DFT results

## Ta₃Mo₃Sb₂ in No. 155, in the V₃Mo₃Sb₂ lattice
DFT (PBEsol) results
basal-plane resistivity due to electron-phonon scattering at 300 K: 17.83 μΩ cm
phonon-limited electrical resistivity ρc at 300 K: 17.38 μΩ cm
EPC constant λ: 0.375
electron mean free path at 300 K: 6.910 nm

## Nb3Rh in Fm-3m
PET-OMAD-S (machine-learned potential) results
Debye temperature ΘD from the average sound velocity: 359.2 K

## WNbRuCu in P2/m
DFT (PBEsol) results
remark: without LO-TO splitting
highest-frequency Γ mode without LO–TO splitting: 249 cm⁻¹

## hexagonal close-packed rhodium, under 8 GPa
r2SCAN meta-GGA results
basal-plane resistivity due to electron-phonon scattering at 300 K: 9.459 μΩ cm
phonon-limited electrical resistivity ρc at 300 K: 6.273 μΩ cm
EPC constant λ: 0.506
electron mean free path at 300 K: 5.336 nm
measured: Rh (Fm-3m) at ambient pressure: resistivity 4.51 μΩ cm (annealed), electron–phonon coupling constant 0.27 (empirical, from tunnelling, Tc and specific heat); Rh (fcc, Fm-3m) at ambient pressure: resistivity 4.33 μΩ cm (273.15 K, ideal resistivity, impurity part subtracted)

## CsIn₅Bi₂ in No. 156
BLYP results
remark: doubtful
DOS within ~0.2 eV of EF: 0.558 states/eV per atom

## V3S2 in I4/mmm
HSEsol results
DOS within ~0.2 eV of EF: 0.620 states/eV per atom

## La₃Tl₃SeS₂Te₃ in No. 8
r2SCAN meta-GGA results
formation energy per atom: -1.54 eV atom⁻¹

## TaW₃Si₈ in No. 47
HSE06 hybrid DFT results
remark: without LO-TO splitting
highest-frequency Γ mode without LO–TO splitting: 450 cm⁻¹

## SnO (tin monoxide) in No. 186
r2SCAN+rVV10+SOC results
volume per atom: 18.8 Å³ per atom
measured: SnO (P4/nmm): volume 18.13 Å³/atom (296 K, diffraction)

## BaCF in No. 12
r2SCAN meta-GGA results
volume per atom: 21.5 Å³ per atom

## ordered MgSi₀.₅Ge₀.₅Se₃ in No. 146
r2SCAN+D3(BJ) results
hole effective mass (harmonic mean over directions): 0.521 m_e

## In₃Zn in No. 221
PET-OMAD-S (machine-learned potential) results
bulk modulus K: 43 GPa

## Pd₂In in No. 160
HSE06 hybrid DFT results
volume per atom: 17.3 Å³ per atom

## Ti3Pt in Pm-3n, +2% biaxial strain in the (111) plane
MEAM (force field) results
volume per atom: 16.7 Å³ per atom
measured: unstrained Ti3Pt (Pm-3n): volume 15.91 Å³/atom (diffraction)

## HfPt2Se5Te in Cm
optB86b-vdW results
remark: doubtful: it includes the strain energy of another functional's geometry
formation energy per atom: -0.62 eV atom⁻¹

## FeIrCu₂ in No. 99
r2SCAN meta-GGA results
remark: not the ground state; without LO-TO splitting
highest-frequency Γ mode without LO–TO splitting: 261 cm⁻¹